C5H4NI (Fdd2): calculated and measured properties

Volume. Calculations give 12.72 Å³/atom with r²SCAN+rVV10. Measurements give 13.40 Å³/atom (143 K, diffraction).